Compound  Space group  Case  Functional  Remark  Result  measured
W5Si  P4/nmm  -  r2SCAN  -  K0 300 GPa  -
AgAsSe₃  C2/m, no. 12  -  r2SCAN+rVV10  -  magnetization M 0.00 μB/atom  -
Fe₄Mo₂O₉  P-1, no. 2  -  r2SCAN+U  -  K0 208 GPa  -
zinc-blende InAs  F-43m  (311) surface  r2SCAN+rVV10  -  surface energy γ 0.85 J/m^2  InAs (F-43m): surface energy 0.43 J/m² (single crystal, (110) face, indentation)
Fe₂TiO₅ (ferric titanate)  Pm, no. 6  -  r2SCAN+U  -  magnetization M 0.00 μB/atom  -
La₃CuO₄N  C2/m, no. 12  -  r2SCAN  -  formation enthalpy -2.66 eV per atom  -
Mn₂ZnAl  P4/mmm, no. 123  -  r2SCAN  -  magnetization M 0.00 μB/atom  -
NbMoMn3P5  Pmn21  -  r2SCAN+rVV10  the magnetic order is undecided  magnetization M 0.00 μB/atom  -
NaSr₅Ti₄V₂N₁₂  P4mm, no. 99  double counting: following, bands: r2scan, kelvin: 600  r2SCAN+DMFT at 600 K  -  share of the density of states projected onto magnetic ions at the poorer gap edge in dynamical mean-field theory (0 if there is no gap or a wide band sets it) 0.00 %  -
Ir₅Bi  P2₁/m, no. 11  -  r2SCAN  -  formation enthalpy 0.03 eV per atom  -
Co₂FeAl (1 1 0) surface  P4/mmm, no. 123  -  r2SCAN  -  surface energy γ 2.43 J/m^2  -
Bi₂InTe₃  P-3m1, no. 164  -  r2SCAN+rVV10  -  formation enthalpy -0.29 eV per atom  -
VMoF₇  Imma, no. 74  -  r2SCAN+U  -  shear elastic modulus 18 GPa; E 43 GPa  -
LiNb₂O₄  Pnnm, no. 58  -  r2SCAN  the magnetic order is undecided  largest atom-resolved magnetic moment 0.04 Bohr magnetons; μ_0M_s 0.03 T; magnitude of the spin polarization at the Fermi level 45 %  -
ordered Zr₀.₅Ti₀.₅Mn₂  P6₃mc, no. 186  -  r2SCAN  -  largest atom-resolved magnetic moment 3.16 Bohr magnetons; μ_0M_s 0.00 T; magnitude of the spin polarization at the Fermi level 0.00 %  -
ScAlP  P3m1, no. 156  -  r2SCAN+rVV10  -  theoretical density 2.70 g/cm^3; E_compound − E_competing phases 440 meV/atom; cohesive energy (E_coh) 4.53 eV per atom; density of states at the Fermi level 0.32 per eV per atom  -
TiMn₃RuP₄  Cmcm, no. 63  -  r2SCAN+rVV10  -  theoretical density 5.83 g/cm^3; cohesive energy (E_coh) 4.62 eV per atom; density of states at the Fermi level 0.588 per eV per atom  -
CoBe₄Ga  F-43m, no. 216  -  r2SCAN  -  theoretical density 5.20 g/cm^3; E_compound − E_competing phases -38 meV/atom; cohesive energy (E_coh) 3.98 eV per atom  -
CaFe₄C₃  P4/mmm, no. 123  -  r2SCAN  -  formation enthalpy 0.22 eV per atom  -
BiRhO₃  Cmcm, no. 63  -  r2SCAN+rVV10  -  theoretical density 9.94 g/cm^3; cohesive energy (E_coh) 4.55 eV per atom  -
BaLaCoRuO₆  P-1, no. 2  -  r2SCAN+U  -  largest atom-resolved magnetic moment 2.66 Bohr magnetons; μ_0M_s 0.00 T; magnetic energy difference ΔE = E_other − EFM (lowest-energy other order) -26 meV per magnetic atom  -
NaAgF4  I4/mcm  -  r2SCANh  -  cell volume per atom 13.1 Å^3/atom  volume 13.50 Å³/atom (diffraction)
ScCo₂Ge  Fm-3m, no. 225  -  r2SCAN  -  formation enthalpy -0.41 eV per atom  -
YIn₂N₃  P-3m1, no. 164  -  r2SCAN  -  formation enthalpy -0.60 eV per atom  -
MnPt₂AsF₃  P4/nmm, no. 129  -  r2SCAN+rVV10  -  formation enthalpy -1.45 eV per atom  -
CuSc₂O₃(TeO₃)  Pca2₁, no. 29  -  r2SCAN+rVV10  -  theoretical density 5.10 g/cm^3; E_compound − E_competing phases 86 meV/atom; cohesive energy (E_coh) 5.62 eV per atom  -
Co₂TeBr₂  I-4m2, no. 119  -  a test of r2SCAN+rVV10's magnetic order (no splitting calculated)  -  mean altermagnetic spin-splitting energy calculated with the HSE06 hybrid functional 0.000 eV  -
NdHfAl₂  R-3m, no. 166  -  r2SCAN  -  formation enthalpy -0.42 eV per atom  -
MnFeSe₂I  I4₁/amd, no. 141  -  r2SCAN+rVV10  -  largest atom-resolved magnetic moment 4.19 Bohr magnetons; μ_0M_s 0.47 T; magnitude of the spin polarization at the Fermi level 15 %; magnetic energy difference ΔE = E_other − EFM (lowest-energy other order) -223 meV per magnetic atom  -
Rb₂SrBeH₆  P2₁, no. 4  -  r2SCAN  -  theoretical band gap 3.67 eV  -
CoNi₆Ga (1 0 1) surface  P4/mmm, no. 123  -  r2SCAN  -  E_vac − EF 4.60 eV  -
Cs₂₃Ti₁₂O₃₅  P1, no. 1  -  r2SCAN+U  -  theoretical density 4.22 g/cm^3; E_compound − E_competing phases 28 meV/atom  -